[DFT (PBEsol)] Ta2Nb3MoC6 (P3m1): average volume per atom = 10.8 Å³ per atom
[DFT-LDA] BiO3Ru (Pm-3m, no. 221): average volume per atom = 12.0 Å³ per atom
[MACE-MPA-0 (machine-learned potential)] CdHgS4Zn2 (Cm, no. 8), at 3 GPa: average volume per atom = 22.2 Å³ per atom
[PET-OMat-S (machine-learned potential)] Co2Fe3Ni (P-3m1, no. 164), +0.75% biaxial strain in the (0001) plane: average volume per atom = 11.6 Å³ per atom
[DFT (PBE)] ClNa3O (Pm-3m, no. 221), +2% biaxial strain in the (001) plane: average volume per atom = 19.6 Å³ per atom; vs experiment: unstrained ClNa3O (Pm-3m): volume = 18.18 Å³/atom (diffraction)
[DFT (PBEsol)] Br2Cs4F3Rb (P4/mmm, no. 123): average volume per atom = 28.1 Å³ per atom
[DFT-LDA] NbSSe (P-6m2, no. 187), +1.5% uniaxial strain along [0001]: average volume per atom = 19.4 Å³ per atom
[PW91] TaNbBi2 (Imm2): average volume per atom = 23.7 Å³ per atom
[r2SCAN meta-GGA] AsMgO6V (Cm, no. 8): average volume per atom = 12.2 Å³ per atom
[r2SCAN meta-GGA] AlLu2O6Sc (I4/m, no. 87), at 4 GPa: average volume per atom = 10.7 Å³ per atom
[DFT (PBEsol)] TiTaRu2 (Fm-3m): average volume per atom = 14.8 Å³ per atom
[WC] CdZnS2 (R3m): average volume per atom = 21.9 Å³ per atom